DFT results

| compound | space group | system | experiment | method | result |
|---|---|---|---|---|---|
| cubic mercury telluride | F-43m | at 8 GPa | HgTe (F-43m) at ambient pressure: shear modulus = 14.7 GPa, Young's modulus = 39.4 GPa (290 K, Hill average from single-crystal stiffnesses), Poisson's ratio = 0.35 (290 K, Hill average from single-crystal stiffnesses); HgTe (sphalerite, F-43m) at ambient pressure: C44 = 21.23 GPa (300 K); HgTe (zincblende, F-43m) at ambient pressure: C11 = 54.8 GPa (290 K), C12 = 38.1 GPa (290 K) | DFT-PBEsol | G_Hill 8.65 GPa; Young's modulus E in the Hill approximation 25.06 GPa; elastic stiffness c11 86.55 GPa; elastic stiffness c12 78.39 GPa; elastic stiffness c44 14.23 GPa; ν_H 0.449 |
| ordered PbTe0.25S0.75 | Pm-3m | - | - | DFT-PBEsol | G_Hill 30.09 GPa; Young's modulus E in the Hill approximation 76.58 GPa; highest zone-center phonon frequency of the computed cell 125.5 cm^-1; ν_H 0.272; polycrystalline longitudinal sound velocity 3.493 km s⁻¹; speed of sound (shear waves, polycrystal) 1.953 km s⁻¹ |
| ordered CaTe0.5Se0.5 | P4/mmm | - | - | DFT-PBEsol | G_Hill 29.25 GPa; Young's modulus E in the Hill approximation 72.22 GPa; highest zone-center phonon frequency of the computed cell 214.4 cm^-1; energy of mixing ΔE_mix (reference states: CaSe and CaTe, both in space group Fm-3m) 45.38 meV/atom; ν_H 0.234; polycrystalline longitudinal sound velocity 4.481 km s⁻¹ |
| LiAsCl6 | R-3 | - | - | DFT-PBEsol | G_Hill 8.39 GPa; Young's modulus E in the Hill approximation 21.67 GPa; elastic stiffness c11 26.07 GPa; elastic stiffness c12 8.58 GPa; elastic stiffness c13 12.57 GPa |
| ordered Sc0.5In0.5N | R3m | biaxial ε_∥ = -0.8%, (0001) plane | - | DFT-PBEsol | G_Hill 44.98 GPa; Young's modulus E in the Hill approximation 122.5 GPa; elastic stiffness c11 236.1 GPa; elastic stiffness c12 120.2 GPa; elastic stiffness c13 95.09 GPa |
| α-cesium chloride | - | at 1.5 GPa | CsCl (CsCl type, Pm-3m) at ambient pressure: C12 = 8.82 GPa (single crystal, 298 K), C44 = 8.04 GPa (single crystal, 298 K); CsCl (Pm-3m) at ambient pressure: Poisson's ratio = 0.27; CsCl (cubic, Pm-3m) at ambient pressure: shear modulus = 10 GPa (293 K, polycrystal average from single-crystal data), Young's modulus = 25 GPa (polycrystal, 293 K), C11 = 36.4 GPa (298 K) | PET-OMAD-S (machine-learned potential) | G_Hill 14.31 GPa; Young's modulus E in the Hill approximation 36.20 GPa; elastic stiffness c11 45.49 GPa; elastic stiffness c12 15.70 GPa; elastic stiffness c44 13.93 GPa; ν_H 0.265 |
| zinc-blende gallium antimonide | F-43m | at 2 GPa | GaSb (F-43m) at ambient pressure: C12 = 40.23 GPa (single crystal, 300 K), C44 = 43.4 GPa; GaSb (cubic, F-43m) at ambient pressure: C11 = 88.5 GPa (298 K); GaSb (sphalerite, F-43m) at ambient pressure: Poisson's ratio = 0.3; GaSb (zincblende, F-43m) at ambient pressure: shear modulus = 35.4 GPa (isotropic polycrystal average), Young's modulus = 88 GPa (isotropic polycrystal average) | PET-OMAD-S (machine-learned potential) | G_Hill 26.17 GPa; Young's modulus E in the Hill approximation 68.16 GPa; elastic stiffness c11 79.55 GPa; elastic stiffness c12 46.24 GPa; elastic stiffness c44 35.45 GPa; ν_H 0.302 |
| RuZr2C | P6_3/mmc | - | - | PET-OMat-S (machine-learned potential) | G_Hill 59.20 GPa; Young's modulus E in the Hill approximation 158.1 GPa; elastic stiffness c11 248.5 GPa; elastic stiffness c12 106.4 GPa; elastic stiffness c13 103.1 GPa; elastic stiffness c33 329.2 GPa |
| cubic BaF2 | Fm-3m | at 12 GPa | BaF2 (Fm-3m) at ambient pressure: shear modulus = 25.5 GPa (298 K, ultrasonic pulse superposition), Young's modulus = 65.8 GPa, C11 = 89.1 GPa (single crystal, 300 K, adiabatic), C12 = 41.12 GPa (300 K, ultrasonic pulse-echo), C44 = 25.35 GPa (single crystal, 300 K) | DFT-PBEsol | G_Hill 24.43 GPa; Young's modulus E in the Hill approximation 68.47 GPa; elastic stiffness c11 144.4 GPa; elastic stiffness c12 101.4 GPa; elastic stiffness c44 26.59 GPa |
| Nb2YLaO8 | C2 | - | - | PET-OMAD-S (machine-learned potential) | G_Hill 51.02 GPa; Young's modulus E in the Hill approximation 135.4 GPa; highest zone-center phonon frequency of the computed cell 776.2 cm^-1; energy of mixing ΔE_mix (reference states: LaNbO4 and YNbO4, both in space group C2/c) 19.20 meV/atom; ν_H 0.327; polycrystalline longitudinal sound velocity 5.862 km s⁻¹ |
| K3NaF4 | Pm-3m | - | - | DFT-PBEsol | G_Hill 19.96 GPa; Young's modulus E in the Hill approximation 50.60 GPa; highest zone-center phonon frequency of the computed cell 241.8 cm^-1; ν_H 0.268; polycrystalline longitudinal sound velocity 4.934 km s⁻¹; speed of sound (shear waves, polycrystal) 2.778 km s⁻¹ |
| AlBN2 | P-4m2 | - | - | DFT-PBEsol | G_Hill 182.6 GPa; Young's modulus E in the Hill approximation 447.1 GPa; elastic stiffness c11 577.0 GPa; elastic stiffness c12 43.79 GPa; elastic stiffness c13 168.4 GPa |